First-principles data

Experimentally, Mg2RuH4 (Cmcm) has a volume of 10.00 Å³/atom (diffraction).
Task: estimate the r2SCANh result for the magnesium ruthenium hydride Mg₂RuH₄ (Cmcm).
Answer: mean atomic volume 9.9 Å³ per atom

Q: What does r2SCAN give for the hafnium molybdenum antimonide HfMoSb₄ (Cm)?
A: The mean atomic volume is 23.1 Å³ per atom.

Task: estimate the r2SCAN+rVV10 result for the thallium bismuth cadmium selenide TlBiCdSe₃ (R3m).
Answer: mean atomic volume 29.4 Å³ per atom

Task: estimate the r2SCAN result for the potassium fluoride KF₃ (R-3m).
Answer: mean atomic volume 21.3 Å³ per atom